{"compound": "orthorhombic MgZnGa", "space_group": "Imm2", "method": "GGA-PBEsol", "magnetic moment per atom [Bohr magnetons per atom]": 0.0}
{"compound": "monoclinic TmAg2AsS4", "space_group": "C2", "method": "r2SCAN+rVV10", "remark": "4f moments left out", "magnetic moment per atom [Bohr magnetons per atom]": 0.0}
{"compound": "rock-salt potassium fluoride", "method": "r2SCAN meta-GGA", "calculated band gap [eV]": 6.9, "experimental value": "band gap 11.0 eV"}
{"compound": "Pb2HgO2Cl2", "space_group": "C2/m", "method": "rev-vdW-DF2", "density [g/cm³]": 7.74}
{"compound": "BaRhSn3", "space_group": "I4mm", "method": "r2SCAN meta-GGA", "α_sol (flat surface) [%]": 41, "plasmonic quality factor −ε1/ε2 at 800 nm": 0.59, "optical reflectivity at a wavelength of 800 nm [%]": 65, "visible light transmission (VLT) at 10 nm film thickness [%]": 29, "800 nm reflectivity contrast between light polarizations [points]": 23}
{"compound": "orthorhombic CsZnScSe3", "space_group": "Cmcm", "method": "r2SCAN, averaged at 300 K", "⟨mh*⟩ [m0]": 0.62}
{"compound": "triclinic Si2TeO7", "space_group": "P-1", "method": "HSE06 hybrid DFT", "calculated band gap [eV]": 5.0}
{"compound": "cubic Yb3Mg", "space_group": "Pm-3m", "method": "r2SCAN+rVV10", "cell volume per atom [Å3/atom]": 31}
{"compound": "cubic CaZrHg6", "space_group": "Fm-3m", "method": "PBEsol with the coupling to phonons", "γ [mJ/(mol K²)]": 27.47}
{"compound": "Hg3TaS2", "space_group": "R3m", "method": "optB86b-vdW", "formation energy [eV/atom]": -0.6}
{"compound": "Cs2Hg3Se4", "space_group": "Ibam", "method": "r2SCAN+rVV10", "electron density-of-states effective mass [m0]": 0.24, "m*e along the lightest axis [m0]": 0.19, "m*e along the heaviest axis [m0]": 0.31, "interband spacing to the next-higher band at the electron band edge [eV]": 0.74, "hole DOS mass [m0]": 4.77, "minimum eigenvalue of the hole effective-mass tensor [m0]": 2.08}
{"compound": "trigonal TaCo2B2", "space_group": "P31", "method": "r2SCAN meta-GGA", "cell volume per atom [Å3/atom]": 10}
{"compound": "tetragonal HfMoSi", "space_group": "P4/nmm", "method": "r2SCAN meta-GGA", "hyperbolic bandwidth [eV]": 0.00, "metric chroma (C*)": 3, "L*": 81, "a*": 2, "b* color value (+ yellow, − blue)": 3, "minimum plasma energy over polarizations [eV]": 3.69}
{"compound": "hexagonal Zr2InN", "space_group": "P63/mmc", "method": "phonons alone in r2SCAN, at 300 K", "electron MFP at 300 K from r²SCAN [nm]": 6.6}
{"compound": "L21 YPd2In", "method": "GGA-PBEsol", "magnetic moment per atom [Bohr magnetons per atom]": 0.0}
{"compound": "tetragonal LaB2C2", "space_group": "P4/mbm", "method": "PBEsol, fully quasi-harmonic", "PBEsol orientation-averaged coefficient of linear thermal expansion α at 300 K in the full quasiharmonic approximation [×10⁻⁶ K⁻¹]": 5.4}
{"compound": "tetragonal LiAl2TaN4", "space_group": "I-4", "method": "r2SCAN meta-GGA", "cell volume per atom [Å3/atom]": 11}
{"compound": "Li2LuON", "space_group": "P3m1", "method": "r2SCAN meta-GGA", "electronic dielectric permittivity εel (r2SCAN meta-GGA)": 4.59}
{"compound": "tetragonal Li2PbBi2", "space_group": "I4mm", "method": "r2SCAN+rVV10", "density [g/cm³]": 8.66, "cohesive energy (E_coh) [eV/atom]": 2.54, "DOS at the Fermi level [per eV per atom]": 0.34}
{"compound": "orthorhombic tin(II) iodide (SnI2)", "space_group": "Pnma", "method": "r2SCAN with spin-orbit coupling", "r2SCAN+SOC band gap [eV]": 1.74, "experimental value": "SnI2 (C2/m): band gap 2.4 eV"}
{"compound": "monoclinic TiNb2", "space_group": "C2/m", "method": "anisotropic Eliashberg theory in r2SCAN", "superconducting transition temperature from anisotropic Eliashberg theory with the r2SCAN functional [K]": 13.5, "experimental value": "TiNb2 (Im-3m): superconducting temperature 9.3 K"}
{"compound": "tetragonal zirconium titanate (ZrTiO4)", "space_group": "I-4m2", "method": "derived from G0W0 from r2SCAN", "calculated Eg (G0W0) [eV]": 3.90, "experimental value": "ZrTiO4 (alloy, Pbcn): band gap 3.65 eV (diffuse reflectance at room temperature)"}
{"compound": "rhombohedral NaLuSe2", "space_group": "R-3m", "method": "r2SCAN+rVV10", "density [g/cm³]": 6.12, "energy above the lowest-energy combination of other phases [meV atom⁻¹]": -156, "cohesive energy (E_coh) [eV/atom]": 4.71}
{"compound": "LaAu2Ge2", "space_group": "I4/mmm", "method": "r2SCAN meta-GGA", "magnetic moment per atom [Bohr magnetons per atom]": 0.0}
{"compound": "tetragonal Cs2TlCdBr2Cl4", "space_group": "P4/mmm", "system": "NM calculation", "method": "r2SCAN+rVV10", "cell volume per atom [Å3/atom]": 33}
{"compound": "RbInP2S6", "space_group": "P312", "method": "HSE06 hybrid DFT", "formation energy [eV/atom]": -0.7}
{"compound": "orthorhombic YS2F", "space_group": "Cmmm", "method": "HSE06 hybrid DFT", "calculated band gap [eV]": 0.9}
{"compound": "NaBaLaI6", "space_group": "P3", "method": "r2SCAN+rVV10", "energy above the lowest-energy combination of other phases [meV atom⁻¹]": 25}
{"compound": "trigonal TlInTe", "space_group": "P3m1", "method": "r2SCAN+rVV10", "cell volume per atom [Å3/atom]": 33}
{"compound": "2H-tungsten sulfoselenide", "space_group": "P63mc", "method": "r2SCAN+D4", "me* [m0]": 0.55}
{"compound": "rhombohedral Li2ZrTeO6", "space_group": "R3", "method": "a calculation of effective masses (r2SCAN on HSE06's structure, without spin-orbit coupling)", "minimum eigenvalue of the hole effective-mass tensor [m0]": 2.74, "highest hole effective mass in any crystal direction [m0]": 4.26, "splitting between the top two valence bands at the VBM [eV]": 0.20, "minimum vertical separation between the two lowest conduction bands near the CBM (r2SCAN) [eV]": 2.04, "smallest energy separation to the next band among states near the valence band maximum [eV]": 0.00}
{"compound": "orthorhombic ThCoSi2", "space_group": "Cmcm", "method": "r2SCAN, from the Fermi surface", "average plasma frequency [eV]": 4.11}